Calculated properties

We ran PBEsol on HfGe2 [Cmcm] and found that its volume per atom is 17.5 Å³/atom. Experimentally, it has a volume of 18.03 Å³/atom (diffraction).
We ran PBEsol on Ba3MoS6 [C2/m] and found that its volume per atom is 26.8 Å³/atom.
When TaIr3Ga2 [P4/mmm] (at 5 GPa) is calculated with LDA (VWN), the density of states N(E) averaged over approximately EF ± 0.2 eV is 0.275 states/eV per atom.
When CrTa4ZrB6 [P2/m] is calculated with PBEsol, the B0 is 244 GPa.
When C6H4ClNO2 [P-1] (at 4.5 GPa) is calculated with HSE06+D3, the computed energy band gap is 4.15 eV.
When Ni3AgSn3 [Cm] is calculated with r²SCAN, the density of states N(E) averaged over approximately EF ± 0.2 eV is 0.492 states/eV per atom.
When Sn2Ge3Se2Te3 [Imm2] (uniaxial [001] strain of -1.5%) is calculated with PET-OMat-S (machine-learned potential), the energy difference ΔE with respect to the unstrained lattice is 0.495 meV atom⁻¹ and the uniaxial normal stress (compression negative) is -0.387 GPa.
We ran HSE06 on YNi [P63/mmc] and found that its computed energy band gap is 0.00 eV.
When CdFeRh4Al2 [P4/mmm] is calculated with r2SCAN+rVV10, the volume per atom is 13.9 Å³/atom.
We ran OFR2 on Sr2PdLiAs2 [P-6m2] (uniaxial [010] strain of +0.5%) and found that its density of states N(E) averaged over approximately EF ± 0.2 eV is 0.530 states/eV per atom.
We ran evGW@r2SCAN on CsMnSb [P4/nmm] (in the unit cell of RbMnSb) and found that its computed minimum direct energy gap is 0.900 eV.
We ran PBEsol+U on RbCr5S8 [C2/m] and found that its largest on-site spin moment is 3.291 μ_B.
We ran PBEsol on RbRuS2 [C2/c] (at 3 GPa) (remark: doubtful: the average over energy may be far from the value at the Fermi level itself, and can even change the other way) and found that its density of states N(E) averaged over approximately EF ± 0.2 eV is 0.553 states/eV per atom.
When Sr4As2ClBr [P-1] (P-1 configuration) is calculated with r²SCAN, the mh* (harmonic average over directions) is 0.706 mₑ and the total energy with respect to the P2/m-ordered phase is -0.292 meV atom⁻¹.
When BaGeAs2O8 [C2/m] (+0.8% (001) biaxial strain) is calculated with PBEsol, the strong optical absorption onset E_onset at 10 μm⁻¹ is 4.324 eV, the reflectance at 589 nm is 10.79 %, the index of refraction at 589 nm is 1.979, the absorption index k at 589 nm is 0.000, the index of refraction at 193 nm is 2.011 and the absorption index k at 193 nm is 0.619.
We ran MACE-MPA-0+D3(BJ) (machine-learned potential) on POBr3 [Pmn21] and found that its ΔHf is -1.06 eV/atom. Experimentally, POBr3 (Pnma) has a formation enthalpy of -109.6 kcal/mol (relative to white phosphorus).